DFT results

cubic trilithium bismuthide (Fm-3m), -1.5% uniaxial strain along [111]; PET-OMat-S (machine-learned potential) (remark: without LO-TO splitting); highest-frequency Γ mode without LO–TO splitting 328 1/cm
YAs (Fm-3m), on the lattice of LaAs; MACE-MPA-0 (machine-learned potential) (remark: without LO-TO splitting); highest-frequency Γ mode without LO–TO splitting 87 1/cm
Pb₂HfTiO₆ (P4/mmm); GGA-PBE (remark: without LO-TO splitting); highest-frequency Γ mode without LO–TO splitting 717 1/cm
Li₂CuBi (Fm-3m); PET-OMat-S (machine-learned potential) (remark: without LO-TO splitting); highest-frequency Γ mode without LO–TO splitting 313 1/cm
rock-salt VC (Fm-3m); PET-OMat-S (machine-learned potential) (remark: without LO-TO splitting); highest-frequency Γ mode without LO–TO splitting 562 1/cm
Cu₃HgC (Pm-3m), -1.2% biaxial strain in the (001) plane; MACE-MPA-0 (machine-learned potential) (remark: without LO-TO splitting); highest-frequency Γ mode without LO–TO splitting 471 1/cm
hcp Sc (P63/mmc), +1.5% biaxial strain in the (10-10) plane; GGA-PBEsol (remark: without LO-TO splitting); highest-frequency Γ mode without LO–TO splitting 222 1/cm [measured: unstrained Sc (P63/mmc): highest zone-centre phonon 230.5 cm⁻¹ (inelastic neutron scattering)]
In2AlNSb2 (C2/m); PET-MAD-S 1.6 (machine-learned potential) (remark: without LO-TO splitting); highest-frequency Γ mode without LO–TO splitting 1083 1/cm
MgZnO₂ (P4/mmm), +2% uniaxial strain along [100], other dimensions held; DFT-LDA (remark: without LO-TO splitting); highest-frequency Γ mode without LO–TO splitting 512 1/cm
B1 caesium iodide, +1.5% biaxial strain in the (001) plane; PBE+D3(BJ)+SOC (remark: without LO-TO splitting); highest-frequency Γ mode without LO–TO splitting 69 1/cm [measured: unstrained CsI (Pm-3m): highest zone-centre phonon 63.71 cm⁻¹ (measured phonon dispersion)]
rock-salt manganese monotelluride (Fm-3m); GGA-PBEsol (remark: not the ground state; without LO-TO splitting); highest-frequency Γ mode without LO–TO splitting 160 1/cm [measured: MnTe (F-43m): highest zone-centre phonon 190 cm⁻¹ (film, 17 K, Raman scattering)]
CuAu-ordered Ga₂SbAs (P-4m2); GGA-PBEsol (remark: without LO-TO splitting); highest-frequency Γ mode without LO–TO splitting 240 1/cm
Sr2MgB2O6 (C2/m); SevenNet-l3i5 (machine-learned potential) (remark: without LO-TO splitting); highest-frequency Γ mode without LO–TO splitting 1218 1/cm
MgCdNF (P3m1); GGA-PBEsol (remark: without LO-TO splitting); highest-frequency Γ mode without LO–TO splitting 562 1/cm
YSc2InN4 (I4/mmm), +2.25% shear strain between [110] and [001]; r²SCAN (remark: without LO-TO splitting); highest-frequency Γ mode without LO–TO splitting 541 1/cm
In₂CuCl₃ (P-3m1); PET-OMat-S (machine-learned potential) (remark: doubtful: it relaxed to a cell whose proportions differ from the given one's by over 8%; without LO-TO splitting); highest-frequency Γ mode without LO–TO splitting 196 1/cm